DFT results

Within DFT-LDA, CdSnSSe [P-6m2] (at 4 GPa) is found to have a volume of 23.1 Å³ per atom. Within non-SCC DFTB (tight binding), SiO2 [Pna2_1] (under uniaxial strain of +0.8% in the [001] direction) is found to have a volume of 14.0 Å³ per atom. Experimentally, unstrained SiO2 (P3121) has a volume of 12.62 Å³/atom (diffraction). Within rSCAN, Sn2Ni3Ag2 [C2/m] (under uniaxial strain of +1.5% in the [010] direction) is found to have a volume of 17.1 Å³ per atom. Mo2WZrN4 [P2/m] (+1% equibiaxial strain in (010)) was studied in GGA-PBEsol, where its volume equals 10.5 Å³ per atom.